Simulation summary

B4C in Cm was studied in B3LYP, where its ε(0) equals 7.2. Experimentally, B4C (rhombohedral, R-3m) has a static permittivity of 10.
Within PBE+D3, wurtzite CdS is found to have an ε(0) of 9.4. Measurements on it find a static permittivity of 8.9 (hexagonal, single crystal).
seligmannite PbCuAsS3 was studied in HSEsol, where its ε(0) equals 18.4. As measured, it has a static permittivity of 40 (seligmannite, 295 K, at 2 GHz).
Within PBE, BaGa2Si2O8 in C2/c is found to have an ε(0) of 8.6. Experimentally, BaGa2Si2O8 (phase not stated) has a static permittivity of 7.6 (ceramic, microwave frequency).
LiIO3 in P63 was studied in PBE0, where its ε(0) equals 7.3. Measurements on LiIO3 (P63) find a static permittivity of 6.6 (for longitudinal-wave transducer element).
Within HSE06, CaGa2O4 in Pna21 is found to have an ε(0) of 11.0. As measured, CaGa2O4 (phase not stated) has a static permittivity of 10.6 (ceramic, at microwave frequency, sintered at 1275 C).
Within HSE06+D3, scheelite-type SrMoO4 in I41/a is found to have an ε(0) of 9.2. Measurements on SrMoO4 (I41/a) find a static permittivity of 9.49 (ceramic, microwave frequency).
Within HSE06, brucite Mg(OH)2 in P-3m1 is found to have an ε(0) of 6.5. As measured, it has a static permittivity of 8.9 (brucite).
BaTe4O9 in C2/c was studied in r2SCAN, where its ε(0) equals 18.0. As measured, BaTe4O9 (phase not stated) has a static permittivity of 17.5 (ceramic, microwave frequency (GHz)).
Within HSEsol, baghdadite (Ca3ZrSi2O9) is found to have an ε(0) of 11.3. In experiments on it, the static permittivity is 10.6 (cuspidine, ceramic, microwave frequency).
Li2MoO4 in R-3 was studied in HSE06+D3, where its ε(0) equals 5.2. In experiments on it, the static permittivity is 5.5 (ceramic, microwave frequency, sintered at 540 C).
cubic perovskite BaSnO3 was studied in LDA, where its ε(0) equals 21.0. Measurements on it find a static permittivity of 18 (perovskite, 298 K).
Within PBE, bismuthinite (Bi2S3) in Pnma is found to have an ε(0) of 62.7. Experiment gives it a static permittivity of 100 (single crystal).
ErFeO3 orthoferrite was studied in PBE, where its ε(0) equals 53.2.
Within PBE+D3, Ca3Ga3TaSi2O14 in P321 is found to have an ε(0) of 28.7. In the lab, it shows a static permittivity of 34.4 (along c, 4.2 K).
Zn2Te3O8 in C2/c was studied in PBE0, where its ε(0) equals 15.8. In experiments on Zn2Te3O8 (C2/c), the static permittivity is 16.2 (polycrystal, microwave measurement).